[r2SCAN meta-GGA] tetragonal Li2CrO4 (No. 122): formation energy = -2.13 eV per atom; vs lab value: Li2CrO4 (R-3): formation enthalpy -1389 kJ/mol (298.15 K, National Bureau of Standards evaluation of thermochemical measurements)
[r2SCAN meta-GGA] hexagonal MnRhSn (No. 194): formation energy = -0.40 eV per atom
[DFT (PBE)] rhombohedral MoB2: formation energy = -0.45 eV per atom; vs lab value: MoB2 (phase not stated): formation enthalpy -23 kcal/mol (298 K)
[r2SCAN meta-GGA] cubic NbH3 (No. 225): formation energy = 0.09 eV per atom
[r2SCAN meta-GGA] monoclinic TlOF (No. 15): formation energy = -1.36 eV per atom
[r2SCAN+rVV10] trigonal Cr2CF2 (No. 164): formation energy = -1.63 eV per atom
[r2SCAN meta-GGA] tetragonal CoOs3Ir6 (No. 129): formation energy = 0.04 eV per atom
[r2SCAN meta-GGA] AlB2-type UB2, without spin polarization: formation energy = -0.58 eV per atom; vs lab value: UB2 (hexagonal, P6/mmm): formation enthalpy -0.567 eV/atom
[r2SCAN meta-GGA] cubic NaTl2 (No. 227): formation energy = -0.04 eV per atom
[r2SCAN meta-GGA] orthorhombic CsLiHgS2 (No. 67): formation energy = -1.02 eV per atom
[DFT (PBE)] tetragonal KMg4Sb3 (No. 123): formation energy = -0.48 eV per atom
[r2SCAN meta-GGA] tetragonal Mn2ZnGe (No. 123): formation energy = -0.13 eV per atom
[rev-vdW-DF2] tetragonal Pd2TaS4 (No. 123): formation energy = -0.46 eV per atom
[r2SCAN meta-GGA] cubic ScMgPd2 (No. 225): formation energy = -0.83 eV per atom
[r2SCAN+rVV10] Na4Cu3Cr6S12 (P1): formation energy = -0.96 eV per atom
[r2SCAN+rVV10] orthorhombic SrCuO2Br (No. 63): formation energy = -1.82 eV per atom